DFT results

Crystal  Symmetry  Case  Theory  Remark  Highest optical phonon frequency at Γ [cm-1]  lab value
lithium-intercalated graphite (LiC6)  -  -1.5% biaxial strain parallel to (0001)  DFT-PBEsol  without LO-TO splitting  1531  unstrained LiC6 (P6/mmm): highest zone-centre phonon 1595 cm⁻¹ (Raman)
InBiPBr  -  2D sheet, +1% in-plane biaxial strain  DFT-PBE  without LO-TO splitting  247  -
Ge3Si5  Pmm2  -  DFT-PBEsol  without LO-TO splitting  487  -
HfVN2  P4/mmm  -  PET-OMat-S (machine-learned potential)  not the ground state; without LO-TO splitting  535  -
LaSc2LuO6  R3  -  MACE-MPA-0+D3(BJ) (machine-learned potential)  without LO-TO splitting  639  -
hcp Cu  -  -2% biaxial strain parallel to (0001)  DFT-PBEsol  without LO-TO splitting  255  -
TiTaWCo9  P4mm  -  SevenNet-0 (machine-learned potential)  without LO-TO splitting  229  -
Ti2CuAl  Pmmm  -  MACE-MPA-0 (machine-learned potential)  without LO-TO splitting  314  -
cubic Rb2SnBr6  -  -  DFT-PBEsol  without LO-TO splitting  211  -
Sn3Si2C3  Amm2  -  DFT-PBE  without LO-TO splitting  1129  -
GaAs  -  under uniaxial strain of -3% in the [111] direction  bond-order (force field)  without LO-TO splitting  311  unstrained GaAs (F-43m): highest zone-centre phonon 269.1 cm⁻¹ (polycrystal, 295 K, micro-Raman)
NiSi  Pmmn  -  DFT-PBE  without LO-TO splitting  400  NiSi (Pnma): highest zone-centre phonon 398 cm⁻¹ (film, Raman scattering at room temperature)
GeO2  I4_1/amd  at the lattice parameters of TiO2  DFT-PBEsol  without LO-TO splitting  738  unstrained GeO2 (rutile, P42/mnm): highest zone-centre phonon 870 cm⁻¹ (single crystal, B2g, Raman)
Mg2CdZn5Se8  R3m  -  PET-OMat-S (machine-learned potential)  without LO-TO splitting  312  -
pyrite-type FeTe2  Pa-3  -  DFT-PBEsol  without LO-TO splitting  262  -
KSrCO3F  P-6m2  -  DFT-PBE  without LO-TO splitting  1400  -